Computed values

## wurtzite-derived Zn$_{3}$MoN$_{4}$
PET-OMat-S (machine-learned potential) results
remark: without LO-TO splitting
maximum zone-center phonon frequency (no LO-TO splitting): 811 cm^-1

## CaCu$_{2}$Zn$_{2}$ intermetallic (space group I4/mmm)
HSE12 results
remark: without LO-TO splitting
maximum zone-center phonon frequency (no LO-TO splitting): 194 cm^-1

## K$_{2}$SeO$_{4}$ (space group I4/mmm)
PBEsol results
remark: without LO-TO splitting
maximum zone-center phonon frequency (no LO-TO splitting): 699 cm^-1

## CaNb$_{2}$O$_{6}$ (calcium niobium oxide) (space group C2/m), -1% biaxial strain in the (001) plane
r²SCAN results
remark: without LO-TO splitting
maximum zone-center phonon frequency (no LO-TO splitting): 863 cm^-1
expt.: unstrained CaNb2O6 (Pbcn): highest zone-centre phonon = 904 cm⁻¹ (powder, FT-Raman at room temperature)

## AgAt (space group F-43m)
HSE06 results
remark: without LO-TO splitting
maximum zone-center phonon frequency (no LO-TO splitting): 84 cm^-1

## RaAuSeF (space group P4/nmm), -1.5% biaxial strain in the (110) plane
r²SCAN results
remark: without LO-TO splitting
maximum zone-center phonon frequency (no LO-TO splitting): 248 cm^-1

## Sc$_{2}$ZrN$_{3}$ (scandium zirconium nitride) (space group P-3m1)
PET-OMat-S (machine-learned potential) results
remark: without LO-TO splitting
maximum zone-center phonon frequency (no LO-TO splitting): 557 cm^-1

## CaPtGeSi$_{2}$ (space group I4mm)
HSE06 results
remark: without LO-TO splitting
maximum zone-center phonon frequency (no LO-TO splitting): 349 cm^-1